Computed values

| Compound | Symmetry | Case | Method | Remark | Result | experiment |
|---|---|---|---|---|---|---|
| orthorhombic ZnCd$_2$Se$_2$S | Imm2 | - | HSE06 | - | theoretical least direct gap 1.76 eV; theoretical band gap with spin-orbit coupling 1.69 eV | - |
| Mn5Fe5Ga2 | Cm | - | r²SCAN | the magnetic order is undecided | net moment 0.5 μB/atom | - |
| tetragonal VFeSbO$_6$ | P4$_2$nm | - | r2SCAN+U | - | energy of formation -2.0 eV/atom | - |
| cubic Al$_2$PdLi | Fm$\bar{3}$m | - | PBEsol | - | volume 14 Å³/atom | volume 13.81 Å³/atom (diffraction) |
| triclinic FeHgMg$_{14}$Si$_8$O$_{32}$ | P$\bar{1}$ | - | r2SCAN+U | - | bulk modulus 130 GPa | - |
| (0 0 1)-oriented tetragonal AgHoTe$_2$ surface | P$\bar{4}$2$_1$m | - | r2SCAN+rVV10 | 4f levels left out | ionization energy 5.4 eV | - |
| orthorhombic InBiBa$_2$Se$_5$ | Cmc2$_1$ | neutral selenium vacancy ($\mathrm{V_{Se}}$), in the selenium-rich limit | r2SCAN+rVV10 | - | defect formation energy 2.3 eV | - |
| orthorhombic TiMg$_{56}$Si$_7$N$_{48}$ | F222 | - | r²SCAN | - | net moment 0.0 μB/atom | - |
| rhombohedral In$_3$Au$_2$Li$_3$ | R3m | - | r²SCAN | - | shear modulus 24 GPa; Young's modulus 64 GPa | - |
| orthorhombic Ti$_2$ScN | Cmmm | - | r²SCAN | - | density 4.25 g/cm³; energy above competing phases 77 meV/atom; cohesive energy 5.57 eV/atom; states at Fermi level 0.88 per eV per atom | - |
| corundum-type Ta$_2$Mg$_4$O$_9$ | - | - | r2SCAN+rVV10 | - | net moment 0.0 μB/atom | - |
| CaGe3O4 | P-62c | - | DD-r2SCANH with spin-orbit coupling | - | theoretical band gap 3.7 eV | - |
| AgGaTeSe | I212121 | - | r2SCAN+rVV10 | - | net moment 0.0 μB/atom | - |
| (1 0 1)-oriented orthorhombic Cr$_3$C$_2$ surface | - | spin polarisation off | PBEsol | - | surface energy 3.0 J/m2 | - |
| rhombohedral Ge$_8$Te$_7$S | R3m | - | r2SCAN+rVV10 | - | density 5.89 g/cm³; energy above competing phases 48 meV/atom; cohesive energy 3.37 eV/atom | - |
| ZrFeP | Pnma | no spin | r²SCAN | - | energy of formation -1.0 eV/atom | - |
| Mo3N2 | R-3m | neutral N vacancy | r²SCAN | - | change of the net moment by a vacancy 0.00 μB | - |
| CdZn3O4 | P3m1 | - | HSE06 | - | theoretical least direct gap 1.70 eV; theoretical band gap with spin-orbit coupling 1.70 eV | CdZn3O4 (alloy, P63mc): band gap 2.46 eV (film, near-band-edge luminescence) |
| tetragonal Ag$_2$SrSi$_2$ | I4/mmm | - | r²SCAN | - | shear modulus 47 GPa; Young's modulus 117 GPa | - |
| (1 1 2)-oriented tetragonal SnZnCuAgS$_4$ surface | I$\bar{4}$ | - | r2SCAN+rVV10 | may be polar | surface energy 0.7 J/m2 | - |
| hexagonal Ti$_3$C$_2$As | P6$_3$/mmc | - | PBEsol | - | bulk modulus 203 GPa | - |
| rhombohedral Hf$_5$SrRa$_4$O$_{15}$ | R$\bar{3}$m | - | r²SCAN | - | shear modulus 107 GPa; Young's modulus 265 GPa | - |
| DyZnGa | P63/mmc | (10-12) surface | r²SCAN | - | work function 3.5 eV | - |
| (0 0 1)-oriented orthorhombic Ge$_2$SeS surface | Pmc2$_1$ | - | band alignment in G0W0 (on r2SCAN's bands) | from the mean of two unlike faces | ionisation energy by G0W0 at the most stable face 5.58 eV; electron affinity by G0W0 3.85 eV | Ge2SeS (alloy, Pnma): ionisation energy 5.6 eV (XPS) |
| LiPN2 | I-42d | - | HSE06+D3 | - | theoretical band gap 5.1 eV | - |
| rhombohedral CuGePSe | R3m | - | RPBE | −0.89 eV on another face | adsorption energy of H by RPBE 0.13 eV | - |
| Li2PdGe | F-43m | - | r2SCAN+rVV10 | - | theoretical band gap 0.0 eV | - |
| monoclinic V$_2$O$_3$ | - | - | r²SCAN | - | shear modulus 93 GPa; Young's modulus 241 GPa | V2O3 (α-Al2O3 type (trigonal), R-3c): shear modulus 80.18 GPa (single crystal, 273 K, Hill average, ultrasonic pulse) |
| Tl2PbHfSe4 | C2/c | - | HSE06 | - | theoretical band gap 1.0 eV | - |
| Ag3ScCl6 | R-3 | - | r²SCAN | - | density 4.08 g/cm³; energy above competing phases 14 meV/atom; cohesive energy 3.39 eV/atom | - |
| Ba3CaTi4O12 | I4mm | - | r2SCAN+rVV10 | - | bulk modulus 125 GPa | - |
| orthorhombic Hf$_4$SrN$_6$ | Cmcm | neutral nitrogen vacancy ($\mathrm{V_{N}}$) | r²SCAN | - | change of the net moment by a vacancy 0.00 μB | - |